Computed values

1. MoCo3Si5 (space group I-4m2): PET-OMat-S (machine-learned potential) lowest zone-center optical phonon frequency (negative if imaginary) 127.7 cm^-1
2. TaVCo4Mo2 (space group P-4m2): PET-OMat-S (machine-learned potential) lowest zone-center optical phonon frequency (negative if imaginary) 55.25 cm^-1
3. Cu2CdZrTe4 (space group Aem2): BEEF-vdW V/N 32.0 Å3/atom
4. MnCo2Mg3 (space group P4/mmm): DFT (r2SCAN) calculated E_g 0.00 eV
5. Ag3HfRh8 (space group P3m1): DFT (PBEsol) electronic density of states near the Fermi level (within about 0.4 eV) 1.020 states/eV per atom, isotropic shear modulus μ (Hill approximation) 60.14 GPa, Hill Young's modulus E_H 164.8 GPa, elastic stiffness c11 328.1 GPa, elastic stiffness c12 169.3 GPa, elastic stiffness c13 145.3 GPa
6. Ta3MnO8 (space group Cm): hybrid DFT (HSE06) (remark: not the ground state) magnetic moment per atom 0.42 μB/atom
7. InTi4NiSe8 (space group F-43m), using the InCr4NiSe8 cell parameters: hybrid DFT (HSE06) magnetic moment per atom 0.14 μB/atom
8. FrCs3H4O4 (space group P1), P1 atomic arrangement with 50% mixed pairs: hybrid DFT (HSE06) calculated E_g 4.94 eV
9. ZnCuAg3 (space group Cm): DFT (r2SCAN) calculated density 9.714 g/cm3, mean nearest-neighbour distance 2.697 Å, cell parameter a 8.643 Å, lattice parameter b 12.02 Å, c-axis lattice parameter 6.042 Å, conventional unit-cell parameter β 132.3 °
10. ordered Hf0.25Zr0.75Si2 (space group Cm), Imm2 atomic arrangement: BEEF-vdW electronic density of states near the Fermi level (within about 0.4 eV) 0.276 states/eV per atom
11. BaVI4 (space group P2/m): r2SCAN+D3(BJ)+SOC maximum atom-resolved spin moment 2.682 Bohr magnetons, max. abs. orbital moment on a single atom 0.016 Bohr magnetons
12. B1 YSe: PET-OMat-S (machine-learned potential) V/N 24.0 Å3/atom; vs expt.: volume 23.19 Å³/atom (diffraction)
13. Ga6NP5 (space group P3m1): hybrid DFT (HSE06) calculated E_g 0.43 eV
14. Ag8Ga (space group I4/mmm), using the Ag8Pb cell parameters: PET-OMat-S (machine-learned potential) isotropic shear modulus μ (Hill approximation) 14.30 GPa, Hill Young's modulus E_H 39.41 GPa, elastic stiffness c11 74.36 GPa, elastic stiffness c12 36.98 GPa, elastic stiffness c13 48.66 GPa, elastic stiffness c33 66.10 GPa
15. SbSe2 (space group C2/m), (001) biaxial strain, ε = -2%: DD-RSH-CAM calculated smallest direct gap 1.305 eV
16. HfTaSnSe6 (space group Cm), at 1.5 GPa: HSE06+D3(BJ) electronic density of states near the Fermi level (within about 0.2 eV) 0.155 states/eV per atom
17. ordered AcSc2O4I0.5Br0.5 (space group I4/mmm): DFT (PBEsol) conduction-band effective mass 0.81 m₀
18. In5GaSe6 (space group Cm): DFT-LDA directionally averaged hole effective mass (harmonic mean) 0.125 m₀
19. ZnMoO4 (space group I4_1/a): DFT (r2SCAN) conduction-band effective mass 1.05 m₀
20. Sr3GeH2 (space group Cmcm): PET-OMat-S (machine-learned potential) (remark: without LO-TO splitting) top zone-centre optical mode 1011 cm^-1
21. WTeO6 (space group P2/m): DFT (PBEsol) energy difference ΔE with respect to the Cmmm ordered configuration 8.250 meV atom⁻¹
22. Cr4Fe (space group I4/m): DFT (PBEsol) V/N 11.0 Å3/atom
23. W2Pt2AlCu (space group P2_1/m), (001) biaxial strain, ε = -3%: EAM (force field) V/N 15.1 Å3/atom
24. Mg4Pd3Cu (space group R-3m): LAK (remark: doubtful: it includes the strain energy of another functional's geometry) formation energy from the elements -0.49 eV atom⁻¹
25. Ti4FeRh (space group P4/mmm), -0.5% uniaxial strain parallel to [110]: DFT (r2SCAN) cell parameter a 3.012 Å, c-axis lattice parameter 9.684 Å, calculated density 6.619 g/cm3, mean nearest-neighbour distance 2.611 Å, smallest first-neighbour distance of rhodium 2.655 Å, largest Rh–ligand distance in the first coordination shell 2.667 Å
26. VNiSi (space group Pnma): hybrid DFT (HSE06) electronic density of states near the Fermi level (within about 0.4 eV) 0.464 states/eV per atom, isotropic shear modulus μ (Hill approximation) 91.64 GPa, Hill Young's modulus E_H 240.8 GPa, ν (Hill average) 0.314, longitudinal sound velocity v_l (polycrystalline) 7.241 km s⁻¹, polycrystalline shear wave velocity 3.773 km s⁻¹
27. Fe3GaAl2 (space group P4/mmm): MS-PBEl (remark: doubtful) magnetic moment per atom 0.35 μB/atom
28. CoSc2O (space group R-3m), -1% uniaxial strain parallel to [0001]: r2SCAN+rVV10 V/N 13.4 Å3/atom
29. Nb3Pt2 (space group P63/mmc): DFT (PBEsol) calculated density 11.73 g/cm3, mean nearest-neighbour distance 2.640 Å, cell parameter a 3.965 Å, c-axis lattice parameter 13.90 Å, first-shell ⟨d⟩ at the Nb site 2.723 Å
30. LaYPt4Ni6 (space group Immm), nonmagnetic calculation: hybrid DFT (HSE06) electronic density of states near the Fermi level (within about 0.4 eV) 0.454 states/eV per atom
31. ordered Mg0.4Zn0.6S0.2Te0.8 (space group R3m): MS2 directionally averaged hole effective mass (harmonic mean) 0.300 m₀